DFT results

[LDA] RuSe2 (space group Pnnm), -2.4% uniaxial strain along [010]: computed band gap = 0.65 eV [experimental value: unstrained RuSe2 (Pa-3): band gap = 0.9 eV]
[PBEsol+D3] SiGe2N4 (space group P21/m), at 8 GPa: computed smallest direct gap = 3.332 eV
[WC] BC8 carbon: volume = 5.5 Å³/atom [experimental value: C (Fd-3m): volume = 5.67 Å³/atom (293 K, diffraction)]
[PW91] YbPd2Pb2 (space group I4/mmm), at 3 GPa (remark: doubtful: the average over energy may be far from the value at the Fermi level itself, and can even change the other way): density of states within about 0.2 eV of the Fermi level = 1.072 states/eV per atom
[r2SCAN] NiZr (space group Pm-3m): bulk modulus = 148 GPa
[PET-OMat-S (machine-learned potential)] La2ScAlN4 (space group R3m) (remark: without LO-TO splitting): highest zone-center phonon = 568 cm-1
[PBEsol] TaWMo2P4 (space group P-6m2): volume = 17.8 Å³/atom
[PBEsol] Ni3Al4 (space group C2/m), +0.5% uniaxial strain along [010]: lattice constant a = 11.29 Å, lattice constant b = 3.860 Å, lattice constant c = 4.740 Å, density = 4.798 g/cm³, mean distance to the nearest neighbour = 2.393 Å, shortest distance from Al to its first shell of neighbours = 2.375 Å
[PBE+D3(BJ)] Ga2TeSe (space group R3m), -1.5% biaxial strain in the (0001) plane, other dimensions held: mean distance to the nearest neighbour = 2.504 Å, shortest distance from Se to its first shell of neighbours = 2.514 Å, longest distance from Se to its first shell of neighbours = 2.514 Å
[Tersoff (force field)] 4H-silicon carbide, started as P63mc (form 1): volume = 9.8 Å³/atom [experimental value: SiC (R3m): volume = 10.33 Å³/atom (diffraction)]
[r2SCAN] CoCuAl2 (space group Cmme), +3% biaxial strain in the (001) plane: density of states within about 0.2 eV of the Fermi level = 0.125 states/eV per atom
[GLLB-SC] InSc3N4 (space group Pmm2), +1% biaxial strain in the (001) plane: computed smallest direct gap = 2.725 eV